compound; symmetry; case; experimental value; theory; result
CeTh2O6(001); No. 71; 5.8 Å film; -; HSE; ionization energy 4.85 eV
beta-MgCl2; P-3m1; under +1% of biaxial strain in the (0001) plane; unstrained MgCl2 (P-3m1): a = 3.641, c = 5.927 Å (diffraction); rVV10; "lattice constant a 3.693 Å; lattice constant c 5.732 Å"
PdAs2; Pa-3; -; -; HSE; calculated band gap 0.00 eV
W; No. 229; neutral monovacancy (Vac_{W}), 32-atom cell; -; GGA-PBE; density of states within about 0.4 eV of the Fermi level 0.479 states/eV per atom
RuTa(11-20); No. 166; 8.7 Å film; -; DFT-LDA; density of states within about 0.2 eV of the Fermi level 1.080 states/eV per atom
Al6NiCo2Ru3(10-10); No. 164; 7.1 Å film; -; SevenNet-0 (machine-learned potential); surface energy 2.34 J/m2
WTaS3Se; No. 156; antimony on the sulfur site (Sb_{S}) (site 3 of 6), 5.56% Sb; -; r²SCAN+D3(BJ); "lattice constant a 3.273 Å; lattice constant c 25.41 Å; mean distance from the doped site to its 3 nearest neighbours 2.887 Å; change in volume per atom 1.761 %"
Al5BN6; R3; -; -; r²SCAN; "lattice constant a 5.234 Å; lattice constant c 14.52 Å"